DFT results

We ran PBEsol on orthorhombic NbBiSr<sub>2</sub>O<sub>6</sub> [No. 25] and found that its effective mass of electrons is 1.79 m0. When In3GaSe3S [P3m1] is calculated with PBEsol+D3, the calculated lowest direct band-gap energy E<sub>dir</sub> is 0.306 eV. We ran PET-OMAD-S (machine-learned potential) on trigonal HgSrBaP<sub>2</sub> [No. 156] and found that its shear modulus (VRH average) is 21.77 GPa, its Young's modulus E in the Hill approximation is 55.83 GPa, its C<sub>11</sub> is 82.71 GPa, its C<sub>12</sub> is 38.60 GPa, its C<sub>13</sub> is 27.79 GPa and its C<sub>33</sub> is 49.15 GPa. We ran HSE06@PBE on calcite-type ZnCO<sub>3</sub> (pressure: 5 GPa) and found that its calculated lowest direct band-gap energy E<sub>dir</sub> is 6.963 eV. We ran MACE-MPA-0 (machine-learned potential) on ScGa2AlO6 [R3] and found that its bulk modulus K is 185 GPa. When tetragonal TaRuBa<sub>2</sub>O<sub>6</sub> [No. 123] is calculated with PET-OMat-S (machine-learned potential), the mean atomic volume is 13.8 A^3/atom. We ran RPBE on Sr2GaSbO6 [Fm-3m] (remark: doubtful) and found that its reciprocal of the direction-averaged inverse hole effective mass is 0.995 m0. We ran PBEsol on orthorhombic Ag<sub>2</sub>S [No. 63] (ε<sub>biax</sub> = -2.4% in the (100) plane) and found that its longest Ag bond length in the first coordination shell is 2.624 Å and its strain along the (100) plane normal is 1.864 %. Measurements on unstrained GaCuSe2 (I-42d) find a highest zone-centre phonon of 257 cm⁻¹ (polarised infrared reflectivity). When chalcopyrite GaCuSe<sub>2</sub> (uniaxial [001] strain of +1%) is calculated with PBEsol (remark: without LO-TO splitting), the maximum zone-center phonon frequency (no LO-TO splitting) is 244 cm⁻¹. When rhombohedral ordered Sn<sub>0.1</sub>Ge<sub>0.9</sub> [No. 160] (uniaxial [1-100] strain of -1.2%) is calculated with PBEsol, the mean atomic volume is 23.9 A^3/atom. When orthorhombic Ni<sub>2</sub>IrTiSi<sub>8</sub> [No. 65] is calculated with PBEsol, the ΔH<sub>f</sub> is -0.39 eV/atom. When unstrained ZrPbO3 (Amm2) is measured, the volume is 14.36 Å³/atom (diffraction). When orthorhombic ZrPbO<sub>3</sub> [No. 38] (ε<sub>biax</sub> = +1% in the (001) plane) is calculated with PBE, the mean atomic volume is 15.2 A^3/atom.